Simulation summary

CdAlSbS in R3m was studied in AK13, where its mean clamped-ion dielectric constant equals 6.670 and its directionally averaged long-wavelength refractive index equals 2.583.
Within AM05, Ag4F3H in Pm-3m, #221 (remark: doubtful: the k-mesh, or the interpolation on it, may be too coarse) is found to have a mean clamped-ion dielectric constant of 8.367.
Within DFT (PBEsol), CsZnSb in P-6m2 (remark: doubtful) is found to have a mean clamped-ion dielectric constant of 14.75 and a directionally averaged long-wavelength refractive index of 3.840.
In the lab, unstrained P2Zn (P41212) shows a refractive index of 3.115 (single crystal, at 632.8 nm, along c, 293 K). Within DFT (PBEsol), α-P2Zn in P43212, #96 (+3% biaxial strain in the (001) plane) (remark: doubtful) is found to have a mean clamped-ion dielectric constant of 10.40 and a directionally averaged long-wavelength refractive index of 3.224.
Within SG4, NiO6SeSr in P312, #149 (at 4 GPa) (remark: doubtful) is found to have a mean clamped-ion dielectric constant of 5.848 and a directionally averaged long-wavelength refractive index of 2.418.
Within r2SCAN meta-GGA, Al4GaN3O3 in Pmm2 is found to have a mean clamped-ion dielectric constant of 3.501 and a directionally averaged long-wavelength refractive index of 1.871.
Measurements on KNaC2N2 (phase not stated) find a refractive index of 1.465 (at 589 nm). KNaC2N2 in Pmc21 was studied in r2SCAN meta-GGA, where its mean clamped-ion dielectric constant equals 1.614 and its directionally averaged long-wavelength refractive index equals 1.271.
Within DFT (PBEsol), N2RbV in Fd-3m, #227 (remark: doubtful) is found to have a mean clamped-ion dielectric constant of 18.79 and a directionally averaged long-wavelength refractive index of 4.335.
Within DFT (PBEsol), BaNiO3 in P63mc, #186 (-1% biaxial strain in the (0001) plane) (remark: doubtful) is found to have a mean clamped-ion dielectric constant of 6.440 and a directionally averaged long-wavelength refractive index of 2.538.
Rb2PdF2Br2 in Pmm2 was studied in DFT (PBEsol), where its mean clamped-ion dielectric constant equals 2.934 and its directionally averaged long-wavelength refractive index equals 1.713.
Within DFT (PBEsol), BeMg3Te4 in P-43m is found to have a mean clamped-ion dielectric constant of 6.149, a directionally averaged long-wavelength refractive index of 2.480 and a birefringence n_∥ − n_⊥ relative to the optic axis of 0.000.
Au2K6S3Se in R3, #146 was studied in r2SCAN+D3(BJ)-ATM, where its mean clamped-ion dielectric constant equals 3.379, its directionally averaged long-wavelength refractive index equals 1.838 and its birefringence n_∥ − n_⊥ relative to the optic axis equals 0.329.